First-principles data

Formula  Space group  System  measured  Method  Remark  Result
Fe2Ni  P-3m1  (0001) surface, 9.7 Å film  -  DFT-PBEsol  -  electronic DOS in a window of about ±0.2 eV centered on the Fermi energy 1.171 states/eV per atom; spin polarization near EF -71.34 %; max. atomic spin moment ms 2.953 Bohr magnetons
GeSi3O8  P2/m  Al substituting for Si (site 1 of 2), 1 in 12  -  r2SCAN+rVV10  doubtful: it includes the strain energy of another functional's geometry  substitutional energy 0.82 eV
4H-Ag  -  (0001) face, thickness t = 4.7 Å  Ag (phase not stated): work function = 4.26 eV (polycrystal, not well substantiated, photoelectric)  DFT-r2SCAN  -  work function φ 4.54 eV
rhombohedral SiC3  R3m  (11-20) face, thickness t = 4.2 Å  -  DFT-PBEsol  -  ionization potential (IP) 4.69 eV
tetragonal WGeSi  I4mm  -  -  DFT-PBE  -  electronic DOS in a window of about ±0.2 eV centered on the Fermi energy 0.177 states/eV per atom; average Fermi velocity 4.772 10⁵ m/s
monoclinic Ti2S3Se  Cm  nanosheet, 1 ML  -  DFT (LDA)  -  ionization potential (IP) 6.25 eV
trigonal Zn2CaAs2  P-3m1  -  -  HSE06@PBE  -  theoretical band-gap energy 1.07 eV
FeTi  -  film with its surfaces parallel to the (110) planes, film thickness ~8 Å  -  rev-vdW-DF2  -  work function φ 4.65 eV
C1b SnMnAu  -  neutral Sn-on-Mn antisite (SnMn), supercell size: 24 atoms  -  DFT-PBE  -  average outward displacement of the defect's nearest neighbors 0.049 Å; maximum host-atom displacement 0.073 Å
trigonal InGaSb2  P3m1  -  -  DFT-PBE  -  a-axis lattice constant 4.520 Å; lattice parameter c 7.457 Å
rhombohedral Sc3BIn  R-3m  N replacing B (NB), 1 in every 7 substituted  -  DFT-PBEsol  doubtful  electronic DOS in a window of about ±0.4 eV centered on the Fermi energy 0.713 states/eV per atom
HfTiCo2Sb2  R3m  (11-20) surface, 4.2 Å film  -  DFT-PBEsol  -  nearest-neighbor distance averaged over all atoms 2.326 Å; extent of the slab's atomic coordinates along the surface normal 2.568 Å; minimum nearest-neighbour distance 2.112 Å
rhombohedral Al2O3  R3m  (11-20) face, thickness t = 4.5 Å  -  DFT-PBEsol  -  ionization potential (IP) 6.44 eV
trigonal ScGe2SbSe5  P3m1  nanosheet, 1 ML  -  DFT (LDA)  -  cleavage energy Ecl 0.39 J/m^2
γ′-AlNi3  -  -  net moment = 0.0563 μB/atom (at a low temperature)  DFT-PBEsol  -  magnetic moment 0.18 μB per atom
ZrO2  P42/nmc  (100) surface, 9.0 Å film  -  HSE06@PBE  -  ionization potential (IP) 6.27 eV
monoclinic CoSb2  -  -  formation enthalpy = -54 kJ/mol (298 K)  DFT-PBE  -  E_form -0.17 eV per atom
trigonal SnGe9Si2  P3m1  Ga replacing Sn (GaSn), 1 in every 4 substituted  -  PET-OMat-S (machine-learned potential)  -  substitutional energy -0.33 eV
NaBa3BiO6  R-3c  -  -  DFT-PBE  doubtful: it includes the strain energy of another functional's geometry  E_form -2.04 eV per atom
orthorhombic Cu3BrI2  Imm2  -  -  PET-OMAD-S (machine-learned potential)  -  incompressibility 50 GPa
ω-WB2  -  neutral B-site vacancy (VB) (site 2 of 3), 48-atom cell, B-rich growth conditions  -  DFT-PBE  doubtful: it includes the strain energy of another functional's geometry  defect formation energy -0.65 eV
orthorhombic Ni2Ge  -  (010) face, thickness t = 5.7 Å  -  DFT-PBEsol  -  γ_surf 1.84 J/m^2
orthorhombic Co2MoB4  Immm  (001) face, thickness t = 12.4 Å  -  DFT-PBEsol  -  work function φ 5.11 eV
hexagonal close-packed Re  -  substitutional Mo impurity (MoRe), 1 in every 36 substituted  -  DFT-PBEsol  -  a-axis lattice constant 2.749 Å; lattice parameter c 4.457 Å; mean dopant-site bond length (CN = 12) 2.758 Å; relative variation of the volume per atom 0.188 %